DFT results

| Compound | Symmetry | System | Theory | Remark | Result | lab value |
|---|---|---|---|---|---|---|
| Mo3WS5Se3 | P3m1 | neutral sulfur on the selenium site (site 2 of 3), relative to the pure elements, supercell of 36 atoms | PET-OMat-S+D3(BJ) (machine-learned potential) | - | formation energy -0.52 eV | - |
| (0001)-oriented epsilon-manganese surface | - | thickness t = 16.1 Å | DFT-PBE | doubtful | work function 4.94 eV | Mn (I-43m): work function 4.1 eV (photoelectric) |
| SrEuSi2Ge2 | Imm2 | - | PET-OMat-S (machine-learned potential) | - | atomic volume 23.5 Å³/atom | - |
| Ruddlesden–Popper Sr3Ti2O7 | I4/mmm | N substituting for O (site 3 of 3), 3.57% N | DFT-PBE | - | lattice parameter along the a axis 3.938 Å; unit cell dimension c 20.53 Å; avg. dopant–NN distance (2 neighbors) 2.019 Å; per-atom volume change ΔV/V0 0.419 % | - |
| GaAlP2 | R3m | neutral Al-on-P antisite (next to 3 Ga and 1 P), 28-atom cell, from the pure elements | DFT-PBE | doubtful | formation energy 1.93 eV | - |
| (010)-oriented OsSbSe surface | P2_1/c | thickness t = 6.3 Å | PET-OMat-S (machine-learned potential) | - | E_surf 0.95 J/m² | - |
| Rb2Pt3S4 | Fmmm | - | RPBE | - | atomic volume 28.7 Å³/atom | volume 25.59 Å³/atom (diffraction) |
| MgCdZn4O6 | Cm | - | DFT (r2SCAN) | doubtful: it includes the strain energy of another functional's geometry | formation energy from the elements -1.77 eV atom⁻¹ | - |
| AlIn5N6 | P31m | - | DFT-PBEsol | - | density 6.538 g/cm³; mean distance to the closest neighbouring atom 2.042 Å; lattice parameter along the a axis 5.994 Å; unit cell dimension c 5.592 Å; Al–neighbour distance averaged over the 4 closest atoms 1.913 Å; In–neighbour distance averaged over the 4 closest atoms 2.157 Å | - |
| Mo2S3Se | Cm | sheet, 2 layers | rev-vdW-DF2 | - | mean distance to the closest neighbouring atom 2.428 Å; vertical height h between the lowest and highest atoms 9.585 Å; mean spacing of neighbouring layers 6.292 Å | - |
| Si2GeSn | P-4m2 | arsenic-for-tin substitution, sublattice concentration 1/8 | DFT (r2SCAN) | - | substitution energy E_sub 0.38 eV | - |
| HfPtS2Se2 | Imm2 | aluminum-for-hafnium substitution, sublattice concentration 1/4 | DFT-PBE | - | lattice parameter along the a axis 7.322 Å; length of lattice vector b 7.463 Å; unit cell dimension c 9.924 Å; avg. dopant–NN distance (6 neighbors) 2.514 Å; per-atom volume change ΔV/V0 -2.240 % | - |